DFT results

Crystal & Space group & Case & Functional & Volume [Å³ per atom] & expt. \\
\hline
ordered Hf$_{0.5}$Ti$_{0.5}$O$_{2}$ & P$\bar{4}$2$_{1}$m & - & PBE+U & 11.8 & - \\
Al$_{3}$In$_{3}$P$_{2}$Sb$_{4}$ & P3m1 & at p = 2 GPa & MACE-MPA-0 (machine-learned potential) & 28.4 & - \\
hcp hafnium & P6$_{3}$/mmc & biaxial ε$_{∥}$ = -0.75%, (10$\bar{1}$0) plane & r2SCAN meta-GGA & 22.0 & unstrained Hf (P63/mmc): volume = 22.35 Å³/atom (diffraction) \\
Na4BrCl3 & Pm-3m & - & r2SCAN+D3(BJ) & 22.5 & - \\
NaLiC2 & C2/c & +1.5% biaxial strain in the (001) plane & DFT (PBE) & 15.3 & - \\
AsNbO$_{4}$ & Cmmm & - & DFT (PBEsol) & 11.9 & - \\
ReMoS$_{2}$Se$_{2}$ & Pm & biaxial ε$_{∥}$ = +2.4%, (001) plane & PBE+D3(BJ) & 19.1 & - \\
CsW2O6 & Fd-3m & - & DFT (PBE) & 15.7 & - \\